Computed values

indium aluminum arsenide (In3Al2As5) (Imm2), at the lattice parameters of In3Al2P5
functional: HSEsol
calculated band gap: 1.82 eV

scandium indium gallium sulfide (Sc2InGaS6) (Cm)
functional: GGA-PBEsol
calculated band gap: 1.40 eV

TiAl (P-6m2), -3% biaxial strain in the (0001) plane, other dimensions held
functional: r2SCAN meta-GGA
calculated band gap: 0.00 eV
experimental value: unstrained TiAl (phase not stated): band gap 0 eV (metallic, no gap)

gold bismuth tin oxide (AuBiSn2O6) (Pmm2)
functional: GGA-PBE
calculated band gap: 0.46 eV

WSTe (P-6m2), -2.4% biaxial strain in the (0001) plane
functional: B3PW91
calculated band gap: 0.78 eV

Sn3S4Se2 (P-3m1), P-3m1 configuration, 33% heteroatomic pairs
functional: PBE0@PBE
calculated band gap: 2.18 eV

Cd2Sb2Te5 (P-3m1), uniaxial strain ∥ [11-20]: +1.5%
functional: HSE06 hybrid DFT
remark: doubtful: the step to a band edge, which was taken from another method's bands, may not hold here
calculated band gap: 0.00 eV

CaSnSe2Te, 2D form, at the lattice parameters of PbSnSe2Te
functional: WC
calculated band gap: 0.00 eV

MoSSe (P3m1)
functional: HSE06@PBE
calculated band gap: 0.98 eV
experimental value: MoSSe (P3m1): optical gap 1.68 eV (film, 1 layer, photoluminescence)

SnGeBi4Te8, 2D form, uniaxial strain of -1% in the sheet plane, transverse to the shortest primitive vector
functional: DFT-LDA
remark: doubtful: the k-points may have missed a band edge, or a crossing of bands
calculated band gap: 0.29 eV

Bi2Te2Se, sheet, +0.75% biaxial strain in its plane
functional: DFT-LDA
calculated band gap: 0.76 eV

barium zirconium osmium oxide (Ba2ZrOsO6) (Fm-3m), under 1.5 GPa
functional: GGA-PBE
calculated band gap: 0.00 eV